Calculated properties

According to PBEsol, rhombohedral ZnAl4As4S [R3m, no. 160] ((0001) biaxial strain, ε = +1.6%) (remark: without LO-TO splitting) has a top zone-centre optical mode of 438 cm⁻¹.
At the SOGGA level, orthorhombic AlRuGa [Pmmm, no. 47] shows a bulk modulus B of 148 GPa.
According to HSE06, tetragonal RuGe2 [I4/mcm, no. 140] has a near-Fermi-level density of states (DOS, window half-width ≈ 0.4 eV) of 0.377 states/eV per atom, a shear modulus (VRH average) of 86.16 GPa, an E_VRH of 222.8 GPa, an elastic stiffness coefficient c11 of 307.7 GPa, an elastic stiffness coefficient c12 of 125.5 GPa and an elastic stiffness coefficient c13 of 106.0 GPa.
At the PBEsol level, Ba3Ti2Te6 [I4/mmm] shows an elastic stiffness coefficient c13 of 19.00 GPa, an elastic stiffness coefficient c33 of 56.53 GPa, an elastic stiffness coefficient c44 of 7.38 GPa, a highest spin moment of any atom of 0.602 μ_B, a Poisson's ratio from the Hill-averaged bulk and shear moduli of 0.335 and a polycrystalline longitudinal sound velocity of 3.113 km s⁻¹.
Measurements on ZrSe2 (P-3m1) find a smallest direct gap of 1.61 eV. At the HLE17 level, hexagonal ZrSe2 (zirconium diselenide) [P6_3/mmc, no. 194] shows a calculated smallest valence-to-conduction band gap at the same k-point of 1.085 eV.
At the HISS level, SbAlO2S [P4mm] shows a calculated band gap E_g of 2.4 eV.
According to AM05, tetragonal Cu2In [P4/nmm, no. 129] has a near-Fermi-level density of states (DOS, window half-width ≈ 0.2 eV) of 0.366 states/eV per atom.
According to AK13, cubic KAgNaIrH6 [F-43m, no. 216] has an average electronic part of the relative permittivity of 3.537, a direction-averaged n(0) of 1.881 and a Δn (n_e − n_o) of 0.000.
At the revTPSS level, Ba2SrV2O8 [R-3m] shows a hole effective mass m_h* harmonically averaged over directions of 2.427 m₀.
At the r²SCAN level, hexagonal Ba2CuAu [P6_3/mmc, no. 194] (+1.5% axial strain in the [1-100] direction) shows an avg. transverse strain ε_T of -0.446 %.
At the HSE06 level, BeMg3Te4 [P-43m] shows a calculated band gap E_g of 3.3 eV.
At the r²SCAN level, rhombohedral Cu2PbGeCl6 [R-3, no. 148] shows an electron band mass of 0.55 m₀.
According to SOGGA11, tetragonal Ti4Ni4In2BiSb [I-4, no. 82] ((001) biaxial strain, ε = -0.5%) has a volume per atom of 19 Å^3/atom.
According to r²SCAN, orthorhombic Ti5Pd [Cmmm, no. 65] (+3% axial strain in the [100] direction) has a frequency of the lowest Γ-point optical mode (negative values denote imaginary frequencies) of 51.29 cm⁻¹.
At the PBEsol level, rhombohedral Sc2InAlN4 [R-3m, no. 166] (+1% axial strain in the [0001] direction) shows an avg. transverse strain ε_T of -0.182 %.
At the r2SCAN+D3(BJ) level, monoclinic TiPtSSe3 [Pm, no. 6] ((100) biaxial strain, ε = -0.75%) shows a unit cell dimension a of 5.929 Å, a b lattice parameter of 3.556 Å, a c-axis lattice parameter of 5.911 Å, a density of 6.821 g/cm³, a ⟨d_NN⟩ of 2.419 Å and a minimum first-shell coordination distance d_min of Ti of 2.290 Å.